scheelite lanthanum niobate by r2SCAN => mean atomic volume 14.2 Å3/atom [observed: LaNbO4 (C2/c): volume = 13.95 Å³/atom (diffraction)]
MgCd2Se3 (Imm2), (010) surface, 6.4 Å film by r2SCAN => surface formation energy 0.41 J/m^2
Co-Pt-Ni compound Co₄Pt₃Ni (Immm), (010) surface plane, 9.3 Å slab by HSE06 (remark: doubtful: the cells may be in different spin or electronic states, so their differences needn't come from the stated change) => WF 4.63 eV
TaW₄N₅ (tantalum tungsten nitride) (Cm), Ta(W)⁰ center (site 1 of 2), 30-atom supercell, elemental reference states by PBEsol => formation energy -2.15 eV
In₃GaAs₄ (indium gallium arsenide) (Amm2) by optPBE-vdW => mean atomic volume 30.1 Å3/atom
Sr₂TaNb₄CO₈ (C2), well-separated dopants by MACE-MPA-0 (machine-learned potential) => energy change ΔE on forming the pair from isolated defects 0.230 eV
Ca₂MgZn₄Ge₃ (calcium magnesium zinc germanide) (P4̄m2), In(Mg) center, site fraction 1/4 by LDA => density of states within about 0.4 eV of the Fermi energy 0.210 states/eV per atom
Sn₂Te₅ (tin telluride) (C2/m), (100) surface plane, 5.8 Å slab by PBEsol => ionization energy 4.45 eV
Sc₆Sn₂Ge (scandium tin germanide) (P31m), Sn(Sc)⁰ center (12-fold site), 27-atom supercell, elemental reference states by PET-MAD-S 1.6 (machine-learned potential) => formation energy 0.47 eV
Ag₄GeSb₃ (Pm3̄m) by vdW-DF-C09 (remark: doubtful: it includes the strain energy of another functional's geometry) => formation energy 0.33 eV/atom
Ca₄Ag₄Te₄I₃Cl (Cm) by rev-vdW-DF2 => formation energy -1.20 eV/atom
platinum diselenide (PtSe₂), Cl(Se) center in a sheet, doped with 4.17% chlorine by HSE06 (remark: doubtful) => WF 4.42 eV
Cd₈S₃Se₅ (P3m1), As(Se) center (site 2 of 5), site fraction 1/15 by PBEsol (remark: doubtful: the moment doesn't fit the electron count, so bands are partly filled on this k-mesh) => total spin magnetic moment of the cell 0.551 μB, maximum local spin moment 0.154 μB
alpha-titanium, (101̄1) surface plane, 19.8 Å slab by TASK => calculated band gap 0.00 eV [observed: bulk Ti (P63/mmc): band gap = 0 eV (a metal, no gap)]
V₇Si (vanadium silicide) (I4/mmm) by MACE-MPA-0 (machine-learned potential) (remark: without LO-TO splitting) => top zone-centre optical mode 295 cm⁻¹
Be-Hf-Zr compound Be₄HfZr (C2/m) by PBEsol => mean atomic volume 13.1 Å3/atom
Sr-Ni-Cu compound SrNiCu₂ (R3̄m), (112̄0) surface plane, 8.2 Å slab by TM => density of states within about 0.2 eV of the Fermi energy 0.523 states/eV per atom
MgSc3Pt2 (Pmc21), neutral Pt-on-Mg antisite, 24-atom cell by optB88-vdW => density of states within about 0.4 eV of the Fermi energy 0.812 states/eV per atom
Mg-Y-Ga compound MgY₂Ga₂ (P4/mbm) by LDA => density of states within about 0.2 eV of the Fermi energy 0.740 states/eV per atom
Pt-Ni compound Pt₂Ni (I4/mmm), (100) surface plane, 5.4 Å slab by HSE06 => calculated band gap 0.00 eV
arsenic triselenide (As₂Se₃) (C2/m), Na(As) center (6-fold site), site fraction 1/12 by HSE06 => calculated largest energy gap near the Fermi level 1.172 eV, calculated energy gap between occupied and unoccupied states 0.000 eV [observed: undoped As2Se3 (amorphous): optical gap = 1.8 eV (bulk glass)]
Ti-Ag-Al-Fe compound Ti₄Ag₂Al₉Fe (Cm), dopants on nearby sites by HSE06 (remark: doubtful: it includes the strain energy of another functional's geometry) => energy change ΔE on forming the pair from isolated defects 0.606 eV
Al₃BP₃As (Pmm2), (100) surface plane, 9.2 Å slab by HSE06 => mean nearest-neighbour (NN) spacing 2.225 Å, geometric slab thickness excluding atomic radii 8.352 Å, shortest interatomic distance 1.933 Å
ScSbSe₂Te (Cm), atomically thin sheet, layer count 2 by LDA (remark: doubtful: the gap is so narrow that the bands may be crossed or inverted) => calculated minimum vertical band gap 0.152 eV